Computed values

Crystal  Symmetry  System  Method  Remark  Calculated energy band gap [eV]  experiment
hexagonal Ru6Si4SrZr  P6/mmm, no. 191  P = 2 GPa  LDA  -  0.00  -
rhombohedral Na2NbO6Ta  R3, no. 146  +1.5% axial strain along [0001] at fixed cross-section  PBE  -  2.82  -
trigonal Ba3Mn4O12Pb  P-3m1, no. 164  -  HSE06  not the ground state  1.95  -
tetragonal C3GePb4  P-4m2, no. 115  biaxial ε_∥ = +3%, (001) plane  r2SCAN  -  0.00  -
VSeTe  -  sheet, +1% biaxial strain in its plane  AM05  -  0.18  -
hexagonal GaInO6Sc2  P-6m2, no. 187  P = 6 GPa  HSEsol  -  4.12  -
ε-iron monosilicide  -  biaxial ε_∥ = +1%, (111) plane  WC  doubtful: the gap is so narrow that the bands may be crossed or inverted  0.14  unstrained FeSi (cubic B20, P213): band gap = 0.07 eV (single crystal, 10 K, infrared reflectivity with Kramers-Kronig analysis)
GaAl3B2N6  P3m1  -  GW (G₀W₀@PBE)  -  4.92  -
monoclinic lithium metaborate (LiBO2)  P21/c, no. 14  under uniaxial strain of -1.5% in the [001] direction  revPBE+D3  -  6.05  unstrained LiBO2 (P21/c): optical gap = 7.56 eV (vacuum-UV transmission cutoff)
monoclinic Ga8SSe7  Cm, no. 8  -  HSE06@PBE  -  1.57  -
rhombohedral Li2O6WZr  R3, no. 146  biaxial ε_∥ = -1.5%, (0001) plane  vdW-DF-cx  -  3.13  -
rhombohedral InO4ScZn  R3m, no. 160  biaxial ε_∥ = +2%, (0001) plane  PBEsol  -  1.69  -
NaBaTiBiO6  F-43m  at 12 GPa  GLLB-SC  -  2.80  -
monoclinic Hf2S6Ti  C2/m, no. 12  -  LDA  -  0.36  -
tetragonal C2CrHf3N2  P4mm, no. 99  biaxial ε_∥ = -0.5%, (001) plane  PBE  -  0.00  -
tetragonal O6PbSn5  P4mm, no. 99  (001)-plane biaxial strain: +3%, cell clamped out of plane  PBE0@PBE  -  1.92  -